DFT results

| Crystal | Space group | measured | Theory | Theoretical band gap [eV] |
|---|---|---|---|---|
| layered LiCrO2 | - | - | HSE06 | 5.0 |
| tetragonal CuZn2AlSe4 | I-42m | - | HSE06 | 2.2 |
| monoclinic ordered UAs0.5P0.5 | C2/c | - | r2SCAN+rVV10 | 0.0 |
| CuAu3S2 | R-3m | - | HSE06 | 2.7 |
| kagome Fe3Sn2 | R-3m | - | r2SCAN | 0.0 |
| tetragonal Ag2TeI4 | P4_2/mnm | - | HSE06 | 2.0 |
| tetragonal K2ZnCl2F2 | I4/mmm | - | DD-r2SCANH with spin-orbit coupling | 8.5 |
| tetragonal NaVO2 | I4_1/a | - | r2SCAN+U | 1.4 |
| orthorhombic K2ZnI4 | Cmcm | - | HSE06 | 4.1 |
| ilmenite-type NaBiO3 | - | band gap = 2.6 eV | HSE06 | 2.7 |
| triclinic HfNbI5 | P-1 | - | HSE06 | 1.6 |
| hexagonal CsMgSb | P6_3/mmc | - | HSEsol | 1.4 |
| trigonal CsAcMo2O8 | P-3m1 | - | HSE06 | 6.0 |
| monoclinic BaPtO3 | C2/m | - | r2SCAN | 2.2 |
| double perovskite Ca2ZnWO6 | - | - | DD-r2SCANH with spin-orbit coupling | 5.3 |
| monoclinic MnOF | P2_1/m | - | r2SCAN+rVV10 | 1.1 |
| BaAl2Po4 | P4/nbm | - | HSE06 | 1.5 |
| monoclinic Ga5O6 | C2/m | - | r2SCAN | 0.1 |
| La2TiS5 | Pba2 | - | DD-r2SCANH with spin-orbit coupling | 0.9 |
| tetragonal KTaN2 | P4_12_12 | KTaN2 (Pbca): band gap = 2.5 eV (powder, diffuse reflectance) | r2SCAN+rVV10 | 2.6 |
| cubic Lu3Au3Sb4 | I-43d | - | HSE06 | 1.0 |
| Al3RhO6 | R3 | - | DD-r2SCANH with spin-orbit coupling | 5.5 |
| monoclinic LiBO2 | P2/c | LiBO2 (P21/c): optical gap = 7.56 eV (vacuum-UV transmission cutoff) | HSE06 | 7.5 |
| monoclinic Pb3(AsO4)2 | C2 | - | HSE06 | 4.8 |
| rhombohedral HfSeS | R-3m | - | r2SCAN | 1.0 |
| orthorhombic CsRbO | Pnma | - | r2SCAN+rVV10 | 1.1 |
| orthorhombic ordered Bi2Se1.5S1.5 | Pmn2_1 | - | HSE06 | 1.6 |
| monoclinic Li2ZnSiSe4 | Pc | - | QSGW | 5.0 |
| monoclinic BaSiB2O6 | Cc | - | r2SCAN | 6.6 |
| monoclinic Cu2O(SO4) | C2/m | - | r2SCAN+D4 | 0.7 |
| cubic K2B6H6 | Fm-3m | - | DD-r2SCANH | 7.6 |
| monoclinic Cs3(OH)3·2H2O | Cm | - | HSE06 | 5.8 |